Crystal, Space group, Theory, Atomic volume [A^3/atom], experiment
CaSn2As2, #166, r²SCAN, 26.4, -
CuInZrSe2S, Pnma, r2SCAN+rVV10, 22.7, -
CuMgZn2AlSe2S3, C2221, HSE, 21.2, -
HgGaF5, C2/c, r2SCAN+rVV10, 13.4, -
Sc2AlSiSe4, P-3m1, HSE, 27.4, -
WRePt2, Pmm2, r²SCAN, 15.0, -
CsC8Te, #2, r²SCAN, 20.2, -
BaLa2Sb2, #127, r²SCAN, 35.5, -
SrLa2Te4, #122, r2SCAN+rVV10, 33.0, -
KNO3, #59, r2SCAN+rVV10, 13.1, "KNO3 (R3m): volume = 15.53 Å³/atom (298 K, diffraction)"
Sc4HfSiO4(AsO4)4, #74, r²SCAN, 11.4, -
AgCuF3, #62, r²SCAN, 12.5, -
Bi2O2(SO4), #15, r²SCAN, 13.1, -
CeZr5C4N2, P21/m, GGA-PBEsol, 13.0, -
Li3Mg2Zn2NbS8, #81, SCAN, 21.2, -
Co2WGa, #225, r²SCAN, 12.6, -
TiSiP, #129, r²SCAN, 14.7, -
Ho2Ge2O7, Fd-3m, r²SCAN, 10.9, -
ZnTe, #58, r2SCAN+rVV10, 28.6, ZnTe (F-43m): volume = 28.22 Å³/atom (diffraction)
La3Nd2Ge3, #193, r²SCAN, 29.8, -
Y3GaO6, Cmc21, r²SCAN, 13.3, -
orthorhombic BaCl2, -, r²SCAN, 29.6, volume = 29.24 Å³/atom (diffraction)
Ba2HfTaO6, P63/mmc, r²SCAN, 14.5, -
Sc4O4(OH)2S, #166, vdW-DF-cx, 11.0, -
CuTaW3Mo3S14, #146, r2SCAN+rVV10, 18.1, -
MnFe2Sn3, #65, r²SCAN, 18.7, -
Sc3W8N16, #166, r²SCAN, 10.2, -
Mn13(As6O12)2(OH)14, P-1, r2SCAN+U+rVV10, 13.9, -
Ta7Nb2Au4C6, #10, r²SCAN, 13.9, -
Sc2As, #139, r²SCAN, 19.9, -
NaLaTiO4, P4/nmm, r²SCAN, 13.2, -
MnFeAs, #216, r²SCAN, 14.8, MnFeAs (P4/nmm): volume = 14.00 Å³/atom (diffraction)